Computed values

formula, space group, case, method, remark, result, experimental value
CuZrSiAs, "P4/nmm, No. 129", "(1 0 0) facet, d_slab = 3.6 Å", DFT (PBEsol), -, work function 4.76 eV, -
Mo3WTe8, -, sheet, DFT (PBE), -, mean nearest-neighbor separation 2.744 Å; vertical distance between the top and bottom atoms 4.148 Å; a 6.936 Å; unit cell dimension b 12.69 Å; mean separation ⟨d⟩ between molybdenum and its 8 closest neighbors 2.796 Å; mean separation ⟨d⟩ between tungsten and its 8 closest neighbors 2.796 Å, -
Ti3TeS2Se3, -, sheet, DFT-LDA, -, mean nearest-neighbor separation 2.456 Å; vertical distance between the top and bottom atoms 3.367 Å; a 5.927 Å; mean separation ⟨d⟩ between sulfur and its 3 closest neighbors 2.378 Å; mean separation ⟨d⟩ between tellurium and its 3 closest neighbors 2.722 Å, -
bcc Fe, Im-3m, "(001) surface, 4.2 Å film", DFT (PBEsol), -, theoretical energy gap 0.00 eV, "bulk Fe (Im-3m): band gap 0 eV (a metal, no gap)"
Li2SrHfGe2, P-62m, "Bi substituting for Ge (next to 6 Li), 1 in 12", RPBE, doubtful: it includes the strain energy of another functional's geometry, energy of substitution -0.18 eV, -
rammelsbergite (nickel diarsenide), "Pnnm, No. 58", "(1 0 0) facet, d_slab = 9.3 Å", MACE-MPA-0 (machine-learned potential), -, specific surface energy 1.18 J m⁻², -
GaAl3O6, R3, "neutral Al vacancy (site 3 of 3), 40-atom cell", PBE+D4, -, net spin magnetisation per cell 3 μB; max. atomic spin moment ms 0.351 μB, -
BiInNi2, "Pmn21, No. 31", "(1 0 0) facet, d_slab = 6.0 Å", DFT (PBEsol), -, specific surface energy 1.10 J m⁻², -
Sn4Cu, "Ccce, No. 68", -, PET-OMat-S (machine-learned potential), -, V/N 25.0 Å^3/atom, -
Sn2GeSi, "Cm, No. 8", -, GFN1-xTB (tight binding), -, excess enthalpy over a mechanical mixture of R3m Ge3Si and R3m Sn3Si -110.8 meV atom⁻¹, -
Ge2Bi3SbTe8, "Pm, No. 6", "sheet, layer count 1", rev-vdW-DF2, -, mean nearest-neighbor separation 3.008 Å; vertical distance between the top and bottom atoms 11.04 Å; a 4.316 Å; unit cell dimension b 7.486 Å, -
Mo2FeAgO8, "P2, No. 3", -, LDA+U, not the ground state, theoretical largest gap near EF 0.647 eV; theoretical energy separation between the highest filled and lowest empty states 0.647 eV, -
Al3GaAs4, "Pm, No. 6", -, hybrid DFT (HSE06), -, theoretical energy gap 1.97 eV, "Ga0.25Al0.75As (alloy, F-43m): band gap 2.0 eV (300 K, indirect, Schottky barrier photoresponse)"
zinc-blende AlP, F-43m, "(110) surface, 11.7 Å film", HSE06@PBE, -, IP 6.19 eV, -
α-PbO2-type germanium oxide, -, "(0 0 1) facet, d_slab = 4.8 Å", DFT (PBE), -, electron affinity χ 5.00 eV, -
Ti3ZrTe4P2, -, sheet, PET-OMAD-S (machine-learned potential), -, mixing energy relative to isostructural Ti2Te2P and Zr2Te2P sheets 11.91 meV atom⁻¹, -
WMo2C3, "R32, No. 155", -, optB86b-vdW, -, theoretical energy gap 0.00 eV, -
HfSnO4, Cmmm, "(100) surface, 6.8 Å film", PW91, -, IP 7.66 eV, -
AgBaAs, "P63/mmc, No. 194", "(11-20) facet, d_slab = 9.1 Å", DFT (r2SCAN), -, electron affinity χ 2.73 eV, -
Si2CGe, "R3m, No. 160", "N(C) defect (site 2 of 2), 1-in-8 replacement", DFT (PBEsol), -, energy of substitution -0.19 eV, -
orthorhombic nickel germanide, "Pnma, No. 62", "(0 0 1) facet, d_slab = 8.6 Å", BLYP, doubtful: it includes the strain energy of another functional's geometry, specific surface energy 0.94 J m⁻², -
HfZr2TiO8, I-4, "neutral Hf-on-Zr antisite (8-fold site), 24-atom cell", DFT (r2SCAN), -, average outward displacement of the defect's nearest neighbors -0.017 Å; maximum change in position of a host atom 0.024 Å, -
NbO, Pm-3m, "(110) surface, 9.9 Å film", DFT (PBEsol), -, density of states N(E) averaged over approximately EF ± 0.2 eV 0.596 states/eV per atom, -
Sn2GeSi3N8, R3m, -, PET-MAD-S 1.6 (machine-learned potential), -, Hill shear modulus 157.2 GPa; isotropic Young's modulus in the Voigt–Reuss–Hill (VRH) scheme 386.3 GPa; elastic modulus C11 469.6 GPa; elastic modulus C12 132.1 GPa; elastic modulus C13 96.28 GPa; elastic modulus C33 547.6 GPa, -
B2 nickel monoaluminide, -, "(1 1 0) facet, d_slab = 6.1 Å", DFT (PBE), -, density of states N(E) averaged over approximately EF ± 0.2 eV 0.535 states/eV per atom, -
Li3CrO4 (lithium chromate(V)), "Pmn21, No. 31", "neutral V(O) defect (site 3 of 3), simulation box of 32 atoms", DFT (PBEsol), doubtful, max. atomic spin moment ms 2.181 μB, -
NbS2Cl2, "C2/m, No. 12", "sheet, 2L", HSE06@PBE, -, theoretical minimum direct band gap 2.383 eV, -
GeSc2Se2Te2, Imm2, -, optB88-vdW, -, enthalpy of formation -1.03 eV atom⁻¹, -
InSb (indium(III) antimonide), -, "(1 1 0) facet, d_slab = 13.8 Å", PBEsol+D3(BJ), -, electron affinity χ 4.09 eV, "electron affinity 4.59 eV (single crystal, (110) face, photoelectric threshold minus gap)"
beta-silicon nitride, -, "C(N) defect (site 2 of 2), 1-in-16 replacement", HSE06@PBE, -, theoretical largest gap near EF 2.495 eV; theoretical energy separation between the highest filled and lowest empty states 1.679 eV; net spin magnetisation per cell 1 μB; max. atomic spin moment ms 0.227 μB, undoped Si3N4 (amorphous): band gap 5.0 eV (approximate value)
GaCuSSe, "Cc, No. 9", "I(S) defect, in-plane biaxial strain of +0.75%, (001)-oriented ({001} in the tetragonal setting), 1 of 8 sites doped", vdW-DF-C09, doubtful: it includes the strain energy of another functional's geometry, energy of substitution 1.72 eV, -
Ag2S (silver(I) sulfide), "Cmcm, No. 63", "(0 1 0) facet, d_slab = 6.9 Å", HSE06@PBE, -, electron affinity χ 3.80 eV, Ag2S (P21/c): electron affinity 3.66 eV